Calculated properties

Within PBEsol, Ca2TiGeN4 (I-4) (uniaxially strained by -1% along [100]) is found to have a lattice constant c of 7.529 Å, a crystal density of 3.938 g/cc, a mean NN distance of 2.003 Å, a minimum first-shell distance around Ge of 1.872 Å, a first-shell Ge bond distance (max.) of 1.880 Å and an average transverse strain of -0.024 %.

cubic calcium zirconate was studied in WC, where its calculated band gap Eg equals 3.30 eV.

YScInN3 (C2/m) (57% unlike-species pairs, C2/m ordering) was studied in r2SCAN, where its relative energy vs. the C2/m ordering with 71% heteroatomic pairs equals -13.71 meV/atom.

Within r2SCAN, Co2RhNiP2 (P-62m) (uniaxially strained by +2% along [0001]) (remark: doubtful) is found to have a mean density of states in a window of roughly ±0.4 eV centred on EF of 0.599 states/eV per atom and a spin polarisation in the vicinity of the Fermi level of -57.07 %.

PbMnCl6 (Pmma) (in the PbTiCl6 lattice) was studied in rVV10, where its calculated band gap Eg equals 0.00 eV.

Na2AgI3 (P-3m1) was studied in PBEsol, where its a-axis length equals 4.423 Å, its lattice constant c equals 10.84 Å, its crystal density equals 4.833 g/cc, its mean NN distance equals 3.098 Å, its minimum first-shell distance around I equals 3.022 Å and its first-shell I bond distance (max.) equals 3.194 Å.

Within PBE, a sheet of GeBiSbTe4 (+2% biaxial strain in its plane) is found to have a strain-induced change in total energy of 5.435 meV/atom and an average in-plane stress σ2D (+ tensile, − compressive) of 1.875 N/m.

Within PBEsol, a sheet of CoTiO2Br2 (uniaxial strain of +2% in the sheet plane, transverse to the shortest primitive vector, no Poisson relaxation) is found to have a calculated band gap Eg of 0.00 eV.

Within PBE, VFeC (P3m1) (at 4 GPa) is found to have a mean density of states in a window of roughly ±0.2 eV centred on EF of 0.937 states/eV per atom, a mean magnitude of the group velocity on the Fermi surface of 2.315 10⁵ m/s, a spin polarisation in the vicinity of the Fermi level of 14.01 % and a largest local magnetic moment (spin contribution) of 0.976 μB.

Within PBE, a sheet of germanium diiodide (GeI2) (in the SnI2 lattice) is found to have an IP of 6.31 eV.

Ga2BiI (P-6m2) was studied in optB88-vdW, where its mean density of states in a window of roughly ±0.2 eV centred on EF equals 0.299 states/eV per atom.

PbSrZr2O6 (I-42m) was studied in PBE (remark: doubtful), where its me* equals 0.50 m_0.

Within PBEsol, wurtzite gallium nitride (uniaxially strained by +2% along [0001]) (remark: without LO-TO splitting) is found to have a highest phonon wavenumber at q = 0 (without LO–TO splitting) of 657 cm⁻¹. Experimentally, unstrained GaN (P63mc) has a highest zone-centre phonon of 692 cm⁻¹ (300 K, inelastic x-ray scattering).

Pt2Pd3Ge2Sn3 (P3m1) (at 6 GPa) was studied in MACE-MPA-0 (machine-learned potential), where its cell volume per atom equals 19.5 Å3/atom.

Within PBEsol, ordered Ga0.2Al0.8P0.4Sb0.6 (R3m) (-0.75% (10-10) biaxial strain) is found to have a cell volume per atom of 25.2 Å3/atom.

K3Sr (Pm-3m) was studied in optB88-vdW, where its ΔHf equals 0.10 eV/atom.

K4SnS4 (P-43m) was studied in LDA (remark: doubtful), where its mh* (harmonic average over directions) equals 5.774 m_0.

CoZnTe2 (P-4m2) (in the MnZnTe2 lattice) was studied in PBEsol, where its magnetic moment equals 0.00 Bohr magnetons per atom.

LiBaBi (P-62m) was studied in PBE+D3, where its ΔHf equals -0.84 eV/atom.

Within PBEsol, rock-salt BaS (Fm-3m) is found to have a static dielectric constant ε0 of 14.4. In experiments on BaS (Fm-3m), the static permittivity is 11.3.

TiRe (Cmmm) was studied in PET-MAD-S 1.6 (machine-learned potential), where its lowest ω_opt(Γ) (< 0 if imaginary) equals 200.7 cm⁻¹.

3C-silver was studied in PBE+D3, where its cell volume per atom equals 16.7 Å3/atom. When Ag (Fm-3m) is measured, the volume is 17.05 Å³/atom (293 K, diffraction).

BaCuTeF (P4/nmm) was studied in PW91, where its calculated band gap Eg equals 0.85 eV. As measured, BaCuTeF (P4/nmm) has a band gap of 2.3 eV (298 K, bulk sample).

ordered Ta0.5Nb0.5N (Pmm2) was studied in PBE (remark: doubtful: it includes the strain energy of another functional's geometry), where its relative energy vs. the P-6m2 ordering with 25% heteroatomic pairs equals -0.571 meV/atom.